When AsSe3Tl3 [No. 160] is calculated with hybrid DFT (HSE06), the calculated minimum vertical gap between the valence and conduction bands is 1.27 eV. When AsSe3Tl3 (R3m) is measured, the band gap is 1.3 eV.
When HoWO4Cl [C2/m] is calculated with hybrid DFT (HSE06) (remark: 4f levels left out), the calculated minimum vertical gap between the valence and conduction bands is 4.95 eV.
When BrNa3O antiperovskite is calculated with DFT (r2SCAN), the calculated minimum vertical gap between the valence and conduction bands is 2.61 eV.
When HNaO [No. 4] is calculated with r2SCAN+rVV10, the calculated minimum vertical gap between the valence and conduction bands is 4.65 eV.
When TlAlO2 [R32] is calculated with hybrid DFT (HSE06), the calculated minimum vertical gap between the valence and conduction bands is 3.77 eV.
When O2Pd [No. 164] is calculated with hybrid DFT (HSE06), the calculated minimum vertical gap between the valence and conduction bands is 2.83 eV.
We ran r2SCAN+rVV10 on Ba2BiNZn [No. 11] and found that its calculated minimum vertical gap between the valence and conduction bands is 0.63 eV.
We ran hybrid DFT (HSE06) on AuBO3 [No. 15] and found that its calculated minimum vertical gap between the valence and conduction bands is 2.79 eV.
When Ge4O12ThZn2 [No. 148] is calculated with DFT (r2SCAN), the calculated minimum vertical gap between the valence and conduction bands is 4.09 eV.
We ran HSE06+D3 on chalcopyrite AlCuS2 and found that its calculated minimum vertical gap between the valence and conduction bands is 3.14 eV, its calculated density is 3.58 g/cm3 and its decomposition energy ΔE_d (compound minus competing phases) is -51 meV/atom. In experiments on AlCuS2 (I-42d), the band gap is 3.55 eV (as the free exciton's energy, at 10 or 77 K, by photoluminescence, on a single crystal) and the density is 3.47 g/cm³ (chalcopyrite).
When α-O4SiTh is calculated with hybrid DFT (HSE06), the calculated minimum vertical gap between the valence and conduction bands is 7.03 eV.
We ran hybrid DFT (HSE06) on ScGeO2N [C2/m] and found that its calculated minimum vertical gap between the valence and conduction bands is 3.30 eV, its calculated density is 4.68 g/cm3 and its decomposition energy ΔE_d (compound minus competing phases) is 130 meV/atom.
We ran hybrid DFT (HSE06) on Ba2I2O [No. 72] and found that its calculated minimum vertical gap between the valence and conduction bands is 4.27 eV.
When In2O10Te2Zn [No. 136] is calculated with HSE06+D3, the calculated minimum vertical gap between the valence and conduction bands is 2.65 eV, the calculated density is 6.78 g/cm3 and the decomposition energy ΔE_d (compound minus competing phases) is 30 meV/atom.
When BeK2P2Zn [No. 59] is calculated with hybrid DFT (HSE06), the calculated minimum vertical gap between the valence and conduction bands is 1.65 eV.
When MgCN2 [P63/mmc] is calculated with hybrid DFT (HSE06), the calculated minimum vertical gap between the valence and conduction bands is 5.39 eV.
When BaLu2Se4 [No. 62] is calculated with hybrid DFT (HSE06), the calculated minimum vertical gap between the valence and conduction bands is 2.08 eV.
We ran hybrid DFT (HSE06) on In2Se4Zn [No. 82] and found that its calculated minimum vertical gap between the valence and conduction bands is 1.94 eV. As measured, it has a smallest direct gap of 1.82 eV (thiogallate, 300 K, optical).
When B6Ba2CaO12 [No. 148] is calculated with hybrid DFT (HSE06), the calculated minimum vertical gap between the valence and conduction bands is 7.33 eV.
We ran hybrid DFT (HSE06) on CsInSiO4 [Imm2] and found that its calculated minimum vertical gap between the valence and conduction bands is 4.52 eV.
We ran hybrid DFT (HSE06) on MgSnI4 [C2/m] and found that its calculated minimum vertical gap between the valence and conduction bands is 3.08 eV.
When O3SbTl3 [No. 14] is calculated with hybrid DFT (HSE06), the calculated minimum vertical gap between the valence and conduction bands is 1.32 eV.
When AsNa3OS3 [No. 160] is calculated with DFT (r2SCAN), the calculated minimum vertical gap between the valence and conduction bands is 2.39 eV.
When BCuPbS3 [No. 198] is calculated with hybrid DFT (HSE06), the calculated minimum vertical gap between the valence and conduction bands is 2.27 eV.